Simulation summary

formula & symmetry & case & functional & remark & result & observed \\
\hline
HfO2: monoclinic HfO2 with 1 O and 1 H added, in charge state +1, structure 29adc7 & - & - & PBEsol & - & energy from the start 0.16 eV & - \\
SrGeF6 & R-3m, No. 166 & - & r²SCAN+U, at the ground state's structure & - & estimated depth of Eu²⁺'s 5d level below the conduction band -0.38 eV & - \\
Ba(OH)Br & Pnma, No. 62 & - & DD-r²SCANH with spin-orbit coupling & - & excess of the least direct gap over the band gap by DD-r2SCANH 0.00 eV & - \\
Sr2(O2)Cl2 & C2/m, No. 12 & - & r²SCAN+rVV10 & - & density 3.57 g/cm³; energy above competing phases 113 meV/atom; cohesive energy 4.48 eV/atom & - \\
Lu2Ni2In(111) & Cmmm, No. 65 & no spin & r²SCAN+rVV10 & - & work function 3.86 eV & - \\
NiSi2 on Si, type A, 1/3 Al in plane 1, doped to 3 × 10²⁰ cm⁻³ & - & - & PBEsol & - & work of separation 2.32 J/m² & - \\
BeGa2Te4 & I-4 & (102) surface, against: TiO2 & band alignment in G0W0 (on r²SCAN's bands) & - & barrier for holes from rutile TiO2 by G0W0 -2.02 eV; limiting barrier from rutile TiO2 by G0W0 -2.02 eV & - \\
Au solute in Al under +0.4 GPa at T = 245 °C & - & - & PBEsol & positive pressure is hydrostatic tension & solute-vacancy binding energy 0.136 eV; exchange barrier 0.511 eV; attempt frequency 0.815 THz & - \\
UIr3 & Pm-3m & - & r²SCAN & - & density 20.68 g/cm³; energy above competing phases -110 meV/atom; cohesive energy 7.38 eV/atom; states at Fermi level 0.97 per eV per atom & - \\
SrZnOSe & P63mc, No. 186 & face: (1 1 6) & a learned potential, on slabs that it relaxed and DFT didn't & - & mean surface energy of the equilibrium shape, from slabs that a learned potential relaxed and DFT didn't 0.76 J/m²; share of the equilibrium shape on its main form of face, from slabs that a learned potential relaxed and DFT didn't 65 %; flatness of the equilibrium shape, from slabs that a learned potential relaxed and DFT didn't 1; elongation of the equilibrium shape, from slabs that a learned potential relaxed and DFT didn't 1.93; sphericity of the equilibrium shape, from slabs that a learned potential relaxed and DFT didn't 0.88; share of the equilibrium shape on {116}, from slabs that a learned potential relaxed and DFT didn't 35 % & - \\
CaNi & Pm-3m & - & r²SCAN & - & magnetic moment 0.10 μB/atom & - \\
NaTbCl4 & P-1 & - & r²SCAN+rVV10 & - & formation energy -2.53 eV/atom & - \\
PtPb4(001) & P4/nbm, No. 125 & - & PBE & - & surface energy 0.19 J/m2 & - \\
LaRh(210) & Pm-3m, No. 221 & - & r²SCAN+rVV10 & perhaps lowered by a distortion & surface energy 1.10 J/m2 & - \\
LiBO2 & I-42d, No. 122 & - & r²SCAN & - & volume 7.1 Å³/atom & LiBO2 (P21/c): volume = 9.26 Å³/atom (diffraction) \\
CoSi2–Si junction (type B, Al fraction 1/3 in atomic layer 1, doping density N = 2 × 10²⁰ cm⁻³) & - & - & r²SCAN & - & Fermi level's depth in the slab's own bands 0.00 eV; log10 of the n-type contact resistivity -8.08 Ω cm²; log10 of the p-type contact resistivity -8.93 Ω cm² & - \\